{"formula": "BiScTe₃", "sg": "R3m, #160", "xc": "r2SCAN+rVV10", "E_f [eV atom⁻¹]": -0.83}
{"formula": "Cu₈Ga₇IrO₁₆", "sg": "P1, #1", "xc": "r²SCAN", "remark": "the magnetic order is undecided", "net magnetic moment μ [μB per atom]": 0.06}
{"formula": "Ag5Se3", "sg": "P-1", "case": "(101) surface", "xc": "r²SCAN", "workfunction [eV]": 5.53}
{"formula": "YCuO₃", "sg": "Pnma, #62", "xc": "r²SCAN", "elastic shear modulus [GPa]": 67, "Young's modulus (Y) [GPa]": 172}
{"formula": "Fe₃Co₄Ge₂", "sg": "P-3m1, #164", "case": "(01-13) face", "xc": "r²SCAN", "surface energy γ [J m⁻²]": 1.97}
{"formula": "MgHgSeS", "sg": "R3m, #160", "case": "zinc interstitial defect", "xc": "a hydrogen-like model (on r2SCAN+rVV10's band mass)", "remark": "a hydrogen-like estimate", "donor level below the CBM [eV]": 0.01, "ionization energy of the deepest defect level, measured from the nearer band edge [eV]": 0.04}
{"formula": "Ag₂MgSiTe₄", "sg": "I-42m, #121", "xc": "r²SCAN", "calculated smallest direct gap [eV]": 0.99}
{"formula": "1T'-molybdenum ditelluride", "xc": "r2SCAN+D4", "mean atomic volume [Å3/atom]": 26.3, "experimental value": "MoTe2 (P63/mmc): volume = 24.96 Å³/atom (diffraction)"}
{"formula": "Y₃ZrO₆", "sg": "R-3, #148", "xc": "r²SCAN", "calculated energy band gap [eV]": 0.19}
{"formula": "Ba₂MgAsP", "sg": "C2/m, #12", "case": "carriers: holes", "xc": "HSE06 with spin-orbit coupling where it matters, averaged at 300 K, over all directions", "average hole effective mass (HSE06) [m_0]": 0.54}
{"formula": "MgTi₃Co₄", "sg": "R-3m, #166", "xc": "r²SCAN", "elastic shear modulus [GPa]": 91, "Young's modulus (Y) [GPa]": 226}
{"formula": "SrHgSb", "sg": "C2/m", "xc": "r2SCAN+rVV10", "elastic shear modulus [GPa]": 21, "Young's modulus (Y) [GPa]": 54}
{"formula": "Cu₂SeCl", "sg": "I-42d, #122", "xc": "HSE06+D3", "density [g cm⁻³]": 5.07, "energy above the lowest-energy combination of other phases [meV atom⁻¹]": 116}
{"formula": "Ta₂Nb₂Ru", "sg": "I4/mmm, #139", "xc": "r²SCAN", "calculated energy band gap [eV]": 0.00}
{"formula": "CaYZn₁₀", "sg": "Pmmm, #47", "xc": "r²SCAN", "elastic shear modulus [GPa]": 54, "Young's modulus (Y) [GPa]": 133}
{"formula": "Zr3ZnO", "sg": "Cmcm", "xc": "r²SCAN", "density [g cm⁻³]": 6.96, "energy above the lowest-energy combination of other phases [meV atom⁻¹]": -13, "cohesive energy [eV atom⁻¹]": 5.60, "DOS(EF) [per eV per atom]": 0.63}
{"formula": "La₅YS₈", "sg": "I-4, #82", "xc": "r2SCAN+rVV10", "E_f [eV atom⁻¹]": -2.47}
{"formula": "Sr2Co4GaSi3", "sg": "P4mm", "xc": "r²SCAN", "net magnetic moment μ [μB per atom]": 0.00}
{"formula": "MgSc₆S₈", "sg": "Fm-3m, #225", "case": "(100) face", "xc": "r²SCAN", "remark": "on the ScS side of (100), with the saddle 0.31 eV below the gas", "energy barrier for dissociating gaseous CO₂ on the surface (r²SCAN) [eV]": 0.00}
{"formula": "YAl2", "sg": "Fd-3m", "case": "(311) surface", "xc": "the study of adsorption in BEEF-vdW (on RPBE's structures)", "BEEF-vdW ensemble uncertainty in the O adsorption energy [eV]": 0.42}
{"formula": "perovskite YVO₃", "sg": "Pnma, #62", "xc": "r2SCAN+U", "E_f [eV atom⁻¹]": -3.29}
{"formula": "Nb₅Mo₅Si₆", "sg": "Cm, #8", "case": "(110) face", "xc": "r²SCAN", "surface energy γ [J m⁻²]": 2.43}
{"formula": "thallium calcium chloride", "sg": "Cmcm, #63", "xc": "r2SCAN+U, scaled to measurement", "r2SCAN+U-derived photon energy of Mn(II) emission [eV]": 2.09}
{"formula": "Cu2CdSnTe2S2", "sg": "Fmm2", "xc": "r2SCANh", "calculated smallest direct gap [eV]": 0.60, "calculated band gap with SOC [eV]": 0.54, "density [g cm⁻³]": 5.54, "energy above the lowest-energy combination of other phases [meV atom⁻¹]": 48}